Calculated properties

Within hybrid DFT (HSE06), La2Pt8NiPd (P6/mmm) (remark: doubtful: it includes the strain energy of another functional's geometry) is found to have a ΔE relative to the P-6m2 configuration of -18.02 meV per atom.
Within DFT (PBEsol), Lu₂CN₂O₂ (P-3m1, no. 164) is found to have a lowest q = 0 optical phonon frequency ν_opt (minus sign if imaginary) of 92.46 cm⁻¹.
Within DFT (r2SCAN), Mg₃Y₂LuN₃O₃ (C2/m, no. 12) is found to have a θD^el of 651.6 K.
Within revTPSS, LaSnO₂Br (I4mm, no. 107) is found to have a V/N of 20 A^3/atom.
Within r2SCAN+D3(BJ), C3H9ClSn (P21/m) (at 2 GPa) (remark: doubtful) is found to have an effective mass of electrons of 1.61 m₀.
Within hybrid DFT (HSE06), WPtCu (I4mm) is found to have a calculated Eg of 0.0 eV.
Na₂CuSbS₄ (I-42m, no. 121) was studied in PET-MAD-S 1.6 (machine-learned potential) (remark: without LO-TO splitting), where its highest phonon wavenumber at q = 0 (without LO–TO splitting) equals 353 cm⁻¹.
Within hybrid DFT (HSE06), Sc2CoAl4Ge2 (I4/mmm) (-2.4% biaxial strain in the (100) plane) is found to have a V/N of 16 A^3/atom.
Mg2Sc2S3Te2 (P-3m1) was studied in rev-vdW-DF2, where its effective mass of electrons equals 1.99 m₀.
Within DFT (PBEsol), MgCdSe₂ (P4/mmm, no. 123) is found to have a V/N of 21 A^3/atom.
Within vdW-DF3-opt1, O1-NiO2 (P-3m1) is found to have a V/N of 10 A^3/atom.
SrGeF6 (R-3m) was studied in DFT (PBEsol), where its incompressibility equals 63 GPa.
Pd2Se3 (R-3m) was studied in TM (remark: doubtful: it includes the strain energy of another functional's geometry), where its formation energy from the elements equals -0.2 eV atom⁻¹.
Within BLYP, CrZrN₂ (C2/m, no. 12) (collinear up-up-down state) is found to have a density of electronic states g(E) within roughly 0.4 eV on either side of the Fermi level of 0.498 states/eV per atom, a near-EF spin polarization of 4.57 %, a largest local magnetic moment (spin contribution) of 2.515 μB and a total energy with respect to the solution started from parallel spins of 106.2 meV per Cr atom.
cubic Nb₃Sn (uniaxial strain ε = +1.6% along [001]) was studied in HISS, where its calculated Eg equals 0.0 eV. Experiment gives unstrained Nb3Sn (A15, Pm-3n) a band gap of 0 eV (a metal, no gap).
Within DFT (r2SCAN), RuSi₂ (Pnnm, no. 58) (constrained to the CoSi₂ lattice) is found to have a density of electronic states g(E) within roughly 0.4 eV on either side of the Fermi level of 0.506 states/eV per atom.
CoPtO₄ (I4₁md, no. 109) (spins antiparallel between neighbouring (001) planes) was studied in DFT (PBEsol), where its net spin moment equals 0.0 μB per atom.
kotulskite (PdTe) (P6₃/mmc, no. 194) (shear strain of +1.12% between the [1-100] and [0001] directions) was studied in DFT (r2SCAN), where its calculated Eg equals 0.0 eV. Experiment gives unstrained PdTe (NiAs type, P63/mmc) a band gap of 0 eV (a metal, no gap).
Within DFT (r2SCAN), Ta2Ru4CoNi (P4/mmm) (-3% uniaxial strain along [001], other dimensions held) is found to have a density of electronic states g(E) within roughly 0.2 eV on either side of the Fermi level of 0.935 states/eV per atom and a longitudinal stress in uniaxial tension (+) or compression (−) of -11.94 GPa.
TiNbPd₈ (P4/m, no. 83) was studied in DFT (r2SCAN), where its formation energy from the elements equals -0.4 eV atom⁻¹.
Within PBEsol+DMFT, ZrCo6P4 (P-6m2) is found to have a maximum PM-phase persistent d-shell moment of 0.181 μB, a maximum short-time (τ = 0) d-shell moment of 1.378 μB and a mass enhancement m*/m of 1.377.
Zr₂CdAl (P4/mmm, no. 123) was studied in DFT (r2SCAN), where its incompressibility equals 98 GPa.
VNi₂Si₂ (I4/mmm, no. 139) was studied in DFT (PBEsol), where its density of electronic states g(E) within roughly 0.2 eV on either side of the Fermi level equals 0.567 states/eV per atom, its near-EF spin polarization equals -11.66 %, its second-order elastic constant C11 equals 198.3 GPa, its second-order elastic constant C12 equals 199.2 GPa, its second-order elastic constant C13 equals 152.3 GPa and its second-order elastic constant C33 equals 332.2 GPa.
Fe₂Mg₂OTe₃ (P-4m2, no. 115) (moments aligned in the same direction) was studied in DFT (PBEsol), where its V/N equals 22 A^3/atom.
alpha-GeSe (Pnma) (-1.5% uniaxial strain along [010]) was studied in DD-RSH-CAM, where its calculated Eg equals 1.2 eV. In experiments on unstrained GeSe (orthorhombic, Pnma), the band gap is 1.1 eV (indirect).
Within HSE06+BSE, SiBr4 (I-43m) is found to have a ground-state direct-exciton binding energy of 2.229 eV, a first bright exciton energy EX of 4.243 eV and a n_BSE(589 nm) of 1.759.
Within DFT (r2SCAN), MgCd₃Te₄ (I-42m, no. 121) ((110)-plane biaxial strain: -0.75%) is found to have a V/N of 35 A^3/atom.
Within BEEF-vdW, Rb₂UF₆ (P-62m, no. 189) is found to have a V/N of 18 A^3/atom. In experiments on Rb2UF6 (Cmcm), the volume is 17.70 Å³/atom (diffraction).
Zr4C2AsSe (P-6m2) was studied in DFT (r2SCAN), where its formation energy from the elements equals -1.3 eV atom⁻¹.
NTe (Cmcm, no. 63) (initial space group Cmcm) was studied in SCAN+rVV10, where its density of electronic states g(E) within roughly 0.4 eV on either side of the Fermi level equals 0.216 states/eV per atom.
LuZrSbO₆ (P312, no. 149) (constrained to the LaZrSbO₆ lattice) was studied in M06-SX, where its calculated Eg equals 4.9 eV.
PbAs (P63/mmc) was studied in DFT (r2SCAN) (remark: doubtful: it includes the strain energy of another functional's geometry), where its formation energy from the elements equals 0.0 eV atom⁻¹.